Computed values

compound & space group & method & volume [Å³ per atom] & experiment \\
\hline
Cs2Y2USe6 & C2/m & r2SCAN+rVV10 & 34.6 & - \\
BaAu5Si2 & Pnma & DFT (r2SCAN) & 20.9 & - \\
P4S3 & Pnma & r2SCAN+rVV10 & 24.3 & - \\
Y$_{2}$Ru$_{2}$Ga$_{2}$C (yttrium ruthenium gallium carbide) & C2/m, monoclinic & DFT (r2SCAN) & 17.7 & - \\
intermetallic Ti$_{2}$MoRh & P4/mmm, tetragonal & DFT (r2SCAN) & 15.0 & - \\
Mg6Ir2Cu & P-3m1 & DFT (r2SCAN) & 16.4 & - \\
Fe$_{5}$Ni$_{6}$Ge (iron nickel germanide) & Immm, orthorhombic & DFT (r2SCAN) & 11.3 & - \\
CaAu2Si2 & I4/mmm & DFT (r2SCAN) & 18.9 & volume 18.70 Å³/atom (diffraction) \\
intermetallic La$_{4}$AgAl$_{3}$ & P4/mmm, tetragonal & DFT (r2SCAN) & 27.6 & - \\
Zr3Pd12In & P4/mmm & DFT (r2SCAN) & 16.0 & - \\
Cu$_{3}$Sb (copper antimonide) & Fm$\bar{3}$m, cubic & DFT (r2SCAN) & 14.7 & - \\
intermetallic ScAg$_{2}$Zn & Fm$\bar{3}$m, cubic & DFT (r2SCAN) & 17.4 & - \\
TlInVBr$_{6}$ (thallium indium vanadium bromide) & P$\bar{3}$1c, trigonal & r2SCAN+U+rVV10 & 32.5 & - \\
AuRuF6 & R-3 & DFT (r2SCAN) & 14.5 & - \\
intermetallic In$_{5}$Ga$_{2}$Sn$_{4}$ & P2/m, monoclinic & DFT (r2SCAN) & 25.5 & - \\
C14 Laves phase NbFe2 & P63/mmc & DFT (r2SCAN) & 13.7 & - \\
Rb$_{3}$OBr & Pnma, orthorhombic & r2SCAN+rVV10 & 30.9 & - \\
intermetallic Ba$_{3}$Ag$_{2}$Sn$_{9}$ & Immm, orthorhombic & DFT (r2SCAN) & 30.2 & - \\
CdGe$_{2}$Br$_{6}$ & C2/m, monoclinic & r2SCAN+rVV10 & 29.0 & - \\
Rb$_{6}$AuI$_{2}$Cl$_{3}$ & C2/m, monoclinic & r2SCAN+rVV10 & 40.2 & - \\
La$_{2}$Cr$_{3}$Si$_{4}$ (lanthanum chromium silicide) & P2$_{1}$/c, monoclinic & DFT (r2SCAN) & 20.3 & - \\
Ho$_{2}$Mo$_{2}$C$_{3}$ (holmium molybdenum carbide) & C2/m, monoclinic & DFT (r2SCAN) & 14.6 & volume 14.50 Å³/atom (diffraction) \\
intermetallic VFe$_{2}$Ni & P4/mmm, tetragonal & DFT (r2SCAN) & 11.6 & - \\
V$_{4}$Cr$_{2}$Si$_{3}$C$_{3}$ & C2/c, monoclinic & DFT (r2SCAN) & 11.0 & - \\
Fe$_{2}$SnBr$_{8}$ (iron tin bromide) & C2/m, monoclinic & r2SCAN+U+rVV10 & 32.9 & - \\
intermetallic LaMg$_{2}$In$_{2}$ & P4/nmm, tetragonal & DFT (r2SCAN) & 26.4 & - \\
intermetallic Fe$_{3}$NiIr$_{2}$ & Cmmm, orthorhombic & DFT (r2SCAN) & 12.7 & - \\
SnGeTe2 & Pnma & r2SCAN+rVV10 & 33.6 & - \\
Hf$_{3}$Zr$_{5}$N$_{2}$ (hafnium zirconium nitride) & Ibam, orthorhombic & DFT (r2SCAN) & 18.8 & - \\
C$_{18}$H$_{12}$O$_{6}$Si & P$\bar{1}$, triclinic & r2SCAN+rVV10 & 10.2 & - \\
VCrAs2 & Pmc21 & DFT (r2SCAN) & 16.4 & - \\
K4ZrO4 & P-1 & DFT (r2SCAN) & 20.4 & - \\